Ga₂InLaPt (P4/nmm), neutral Pt-site vacancy, 30-site supercell, all Δμ = 0 relative to the elemental phases / HSE06 (remark: doubtful: it includes the strain energy of another functional's geometry) / formation energy: 2.0 eV
Mo₂Se₂Te₄W (P6̄m2), Bi at the Te position (site 2 of 2), 1 out of 16 / r²SCAN+rVV10 (remark: doubtful: the moment doesn't fit the electron count, so bands are partly filled on this k-mesh) / net spin magnetization integrated over the cell: 0.750 μ_B / max. atomic spin moment ms: 0.127 μ_B
ordered Cd₂SnSe₀.₅S₃.₅ (Pm) / r2SCAN / ΔEf: -0.6 eV per atom
Ba2Ca7 (P-31m), (10-10) surface, 11.9 Å film / optB88-vdW (remark: doubtful) / vacuum work function: 1.2 eV
Mg2PN3 (Cmc21), B substituting for P, 1 in 6 / SCAN / net spin magnetization integrated over the cell: 1.991 μ_B / max. atomic spin moment ms: 0.482 μ_B
CuInMg₂Se₄ (Cm), neutral Se-site vacancy (next to 1 In and 3 Mg), 32 atoms/cell / HSE06 (remark: doubtful) / calculated width of the largest electronic gap close to EF: 0.840 eV
CaIrO3-type GeMgO₃, S at the O position (4-fold site), 1 out of 18 / evGW@r²SCAN / calculated width of the largest electronic gap close to EF: 4.189 eV / calculated energy separation between the highest filled and lowest empty states: 4.189 eV; vs observed: undoped GeMgO3 (Pbca): optical gap 5.68 eV (polycrystal, 295 K, diffuse reflectance)
AlAs₃Ga₅N₃ (P31m) / r2SCAN / cell volume per atom: 17 Å^3/atom
C₂N₂Nb₃Ti(100) surface (I4/mmm), 4.4 Å slab / HSE06 / mean density of states in a window of roughly ±0.2 eV centred on EF: 0.277 states/eV per atom
Co₂F₆Pb (P3̄1m), neutral O interstitial, 27-site supercell, all Δμ = 0 relative to the elemental phases / PBEsol (remark: doubtful: two programs disagree under PBEsol) / formation energy: -1.2 eV
AgFr₅Sb₂ (R3̄m), Sn at the Sb position, 1 out of 8 / PBEsol (remark: doubtful: the moment doesn't fit the electron count, so bands are partly filled on this k-mesh) / calculated energy separation between the highest filled and lowest empty states: 0.000 eV
As₂Ga₃P (C222), neutral P-site vacancy, 24 atoms/cell / PBEsol / calculated energy separation between the highest filled and lowest empty states: 0.000 eV
AgZn4In (F-43m), Ga substituting for Zn, 1 in 16 / HSE06 (remark: doubtful) / mean density of states in a window of roughly ±0.4 eV centred on EF: 0.260 states/eV per atom
AgNiO₂(001) surface (C2/c), 9.9 Å slab / HSE06 / net spin moment: 0.2 μB per atom
HfO₆Ti₂ (P1), neutral O-site vacancy (site 1 of 6), 36 atoms/cell / HSE06 / average nearest-neighbor outward relaxation at the defect site: 0.576 angstrom / largest host-atom relaxation distance: 1.107 angstrom
AlNaSe₂ (I4̄2d), Br at the Se position, 1 out of 16 / r2SCAN / net spin magnetization integrated over the cell: 1 μ_B / max. atomic spin moment ms: 0.152 μ_B